Computed values

With rev-vdW-DF2, we obtain for MoReS2Se2 (P-6m2) (+1.5% biaxial strain in the (0001) plane, other dimensions held) a N(E) within ~0.2 eV of EF of 0.493 states/eV per atom, a strain energy of 4.733 meV/atom and an average in-plane stress (tensile positive) of 2.572 GPa.

With LAK, we obtain for trigonal ZnSiSb2 (P3m1) a N(E) within ~0.2 eV of EF of 0.240 states/eV per atom and an average Fermi velocity of 3.754 10⁵ m/s.

Calculations on tetragonal BaMnSb2 (I4/mmm) ([110]–[001] shear strain: +5.4%) with PBE (remark: not the ground state) yield a N(E) within ~0.2 eV of EF of 0.815 states/eV per atom, a spin polarisation of the electronic states near the Fermi level of -15.06 %, a maximum local spin moment of 3.727 μB, a strain energy of 6.417 meV/atom and a shearing stress (τ) of 1.225 GPa. When BaMnSb2 (I4/mmm) is measured, the ordered moment is 3.95 μB (for Mn, at 4 K, by neutron diffraction, on a single crystal).

Calculations on beta1-NiZn (P4/mmm) (+1.5% uniaxial strain along [100]) with LDA yield a N(E) within ~0.2 eV of EF of 0.303 states/eV per atom.

Calculations on trigonal Co3Cu (P-3m1) ((11-20) in-plane biaxial strain of +0.75%) with PBEsol yield a N(E) within ~0.2 eV of EF of 0.777 states/eV per atom, a spin polarisation of the electronic states near the Fermi level of -57.85 %, a maximum local spin moment of 1.572 μB, a strain energy of 1.490 meV/atom and an average in-plane stress (tensile positive) of 2.953 GPa.

Calculations on tetragonal Sr2RuNbO6 (I4/m) ((001) in-plane biaxial strain of -0.8%) with PBEsol yield a N(E) within ~0.2 eV of EF of 0.333 states/eV per atom, a spin polarisation of the electronic states near the Fermi level of -72.71 %, a maximum local spin moment of 0.747 μB, a strain energy of 1.752 meV/atom and an average in-plane stress (tensile positive) of -2.751 GPa.

With LDA, we obtain for a sheet of TaSSe a N(E) within ~0.2 eV of EF of 0.804 states/eV per atom and a mean 2D Young's modulus of 102.7 N/m.

With LDA, we obtain for orthorhombic IrAg (Cmmm) (in the IrCu lattice) a N(E) within ~0.2 eV of EF of 0.953 states/eV per atom and an average Fermi velocity of 4.546 10⁵ m/s.

With PBE, we obtain for ScNbH2 (Pmmm) (+3.6% biaxial strain in the (100) plane) a N(E) within ~0.2 eV of EF of 0.469 states/eV per atom, a strain energy of 22.16 meV/atom and an average in-plane stress (tensile positive) of 8.261 GPa.

With revTPSS, we obtain for B2 InRh (in the ZrRh lattice) a N(E) within ~0.2 eV of EF of 0.585 states/eV per atom and an average Fermi velocity of 3.904 10⁵ m/s.

With LDA, we obtain for CdSnSe2 (P-6m2) a N(E) within ~0.2 eV of EF of 0.215 states/eV per atom.

With rSCAN, we obtain for trigonal TaNbCr2Al2C2 (P3m1) a N(E) within ~0.2 eV of EF of 0.474 states/eV per atom.

Calculations on orthorhombic Sc4Ir2InAl (Pmmm) with PBE yield a N(E) within ~0.2 eV of EF of 0.556 states/eV per atom.

With revTPSS, we obtain for TiTa2NbC4 (C2/m) (-1% uniaxial strain along [100]) a N(E) within ~0.2 eV of EF of 0.324 states/eV per atom.

Calculations on tetragonal YInN2 (P4/mmm) with SCAN (remark: doubtful) yield a N(E) within ~0.2 eV of EF of 0.016 states/eV per atom.

With PBE, we obtain for hexagonal WPb2 (P6222) a N(E) within ~0.2 eV of EF of 0.560 states/eV per atom.

With PBEsol, we obtain for tetragonal VWO5 (I4mm) (under an applied pressure of 7.5 GPa) a N(E) within ~0.2 eV of EF of 0.289 states/eV per atom.

With revTPSS, we obtain for rock salt cadmium(II) telluride (uniaxial strain ε = -2.25% along [110]) a N(E) within ~0.2 eV of EF of 0.382 states/eV per atom and an average Fermi velocity of 5.367 10⁵ m/s.

Calculations on tetragonal Sr2PdZnO4 (P4/mmm) with LDA (remark: doubtful) yield a N(E) within ~0.2 eV of EF of 0.220 states/eV per atom.

Calculations on tetragonal GdRu2Si2 (I4/mmm) with PBEsol yield a N(E) within ~0.2 eV of EF of 0.541 states/eV per atom, a spin polarisation of the electronic states near the Fermi level of -10.86 % and a maximum local spin moment of 6.813 μB. When it is measured, the ordered moment is 6.98 μB (for Gd, at 5 K, by neutron diffraction, on a powder).

With r2SCAN+rVV10, we obtain for cubic TaRuAgAl (F-43m) a N(E) within ~0.2 eV of EF of 0.900 states/eV per atom and an average Fermi velocity of 2.717 10⁵ m/s.

Calculations on orthorhombic osmium diboride (Pmmn) with SCAN yield a N(E) within ~0.2 eV of EF of 0.180 states/eV per atom.

With PBE, we obtain for Hf2PbC (P63/mmc) (on the lattice of Hf2InC) a N(E) within ~0.2 eV of EF of 0.421 states/eV per atom.

Calculations on trigonal ZrTe2 (zirconium(IV) telluride) (P-3m1) with PBE+D3(BJ) yield a N(E) within ~0.2 eV of EF of 0.337 states/eV per atom, an average Fermi velocity of 5.361 10⁵ m/s, an unscreened plasma energy averaged over polarisation directions of 3.165 eV, an intraband plasma energy for polarisation parallel to the basal plane of 3.560 eV, an ωp ∥ c of 2.168 eV and a ⟨ρλ⟩ (orientational average) of 28.09 10⁻¹⁶ Ω m².